With PET-OMat-S (machine-learned potential), we obtain for MgIr2Ga (space group P4/mmm, #123) (remark: without LO-TO splitting) a highest Γ-point phonon frequency of 340 1/cm.

With r²SCAN, we obtain for Sc3Se2S2 (space group C2/m, #12) (remark: without LO-TO splitting) a highest Γ-point phonon frequency of 316 1/cm.

Calculations on Ru2Ir3Ag (space group P4/mmm, #123) with MACE-MPA-0 (machine-learned potential) (remark: without LO-TO splitting) yield a highest Γ-point phonon frequency of 195 1/cm.

With PET-MAD-S 1.6 (machine-learned potential), we obtain for WP2 (space group C2/m) (+3% uniaxial strain along [100], other dimensions held) (remark: without LO-TO splitting) a highest Γ-point phonon frequency of 397 1/cm. Experiment gives unstrained WP2 (C2/m) a highest zone-centre phonon of 508 cm⁻¹ (single crystal, Raman scattering).

Calculations on Cu2CrS4 (space group P-42m, #111) with rVV10 (remark: without LO-TO splitting) yield a highest Γ-point phonon frequency of 452 1/cm.

Calculations on ordered Cs0.5K0.5Br (space group Fm-3m, #225) (lattice fixed to that of RbKBr2) with GGA-PBEsol (remark: without LO-TO splitting) yield a highest Γ-point phonon frequency of 94 1/cm.

Calculations on SrGa2O4 (space group Fd-3m) (on the lattice of SrSc2O4) with GGA-PBEsol (remark: without LO-TO splitting) yield a highest Γ-point phonon frequency of 607 1/cm.

With vdW-DF-cx, we obtain for MoIr2Zn (space group P4/mmm) (remark: without LO-TO splitting) a highest Γ-point phonon frequency of 249 1/cm.

Calculations on MgCd2ZnS4 (space group R3m) with GAM (remark: without LO-TO splitting) yield a highest Γ-point phonon frequency of 356 1/cm.

With GGA-PBEsol, we obtain for ordered Cs0.5Rb0.5CaBi (space group P4mm, #99) (remark: without LO-TO splitting) a highest Γ-point phonon frequency of 184 1/cm.

Calculations on Ga2S2Te (space group I4_1md, #109) (uniaxial strain ∥ [100]: +3%, transverse dimensions constant) with GGA-PBEsol (remark: without LO-TO splitting) yield a highest Γ-point phonon frequency of 370 1/cm.

With r²SCAN, we obtain for CdBe2S2Se (space group Imm2) (remark: without LO-TO splitting) a highest Γ-point phonon frequency of 559 1/cm.

With r²SCAN, we obtain for V2W (space group C2/m, #12) (remark: without LO-TO splitting) a highest Γ-point phonon frequency of 287 1/cm.

With GGA-PBEsol, we obtain for Sr3InO (space group Pm-3m, #221) (lattice fixed to that of Ba3InO) (remark: without LO-TO splitting) a highest Γ-point phonon frequency of 181 1/cm.

Calculations on LiAlS2 (lithium aluminum disulfide) (space group I-42d, #122) with r²SCAN (remark: without LO-TO splitting) yield a highest Γ-point phonon frequency of 441 1/cm.

Calculations on CdHgZn2Se4 (space group Cm) (+2% uniaxial strain along [100]) with HSE (remark: without LO-TO splitting) yield a highest Γ-point phonon frequency of 205 1/cm.

Calculations on SrHgSi (space group P6_3/mmc, #194) (+1.6% axial strain in the [0001] direction) with SOGGA (remark: doubtful: the k-mesh, or the interpolation on it, may be too coarse; without LO-TO splitting) yield a highest Γ-point phonon frequency of 274 1/cm.

With r²SCAN, we obtain for β-Sn (space group I41/amd) (+1.6% biaxial strain in the (100) plane) (remark: without LO-TO splitting) a highest Γ-point phonon frequency of 126 1/cm. In experiments on Sn (β-Sn, I41/amd), the highest zone-centre phonon is 126.6 cm⁻¹ (Γ5 mode, zero-pressure value of fit to pressure data, Raman spectroscopy).

With HISS, we obtain for Ag2CoAl3 (space group P4/mmm, #123) (remark: without LO-TO splitting) a highest Γ-point phonon frequency of 374 1/cm.

Calculations on MnGa (space group P213) with GGA-PBEsol (remark: without LO-TO splitting) yield a highest Γ-point phonon frequency of 297 1/cm.

Calculations on γ′-trinickel aluminide (+2% axial strain in the [001] direction) with r²SCAN (remark: without LO-TO splitting) yield a highest Γ-point phonon frequency of 344 1/cm.

Calculations on orthorhombic zinc germanium dinitride with r²SCAN (remark: without LO-TO splitting) yield a highest Γ-point phonon frequency of 785 1/cm. Experiment gives it a highest zone-centre phonon of 785.9 cm⁻¹ (single crystal, polarized micro-Raman).

Calculations on L21 TaNi2Al with GGA-PBEsol (remark: without LO-TO splitting) yield a highest Γ-point phonon frequency of 303 1/cm.

Calculations on NiAg2SnTe4 (space group I-42m, #121) with SevenNet-l3i5 (machine-learned potential) (remark: without LO-TO splitting) yield a highest Γ-point phonon frequency of 185 1/cm.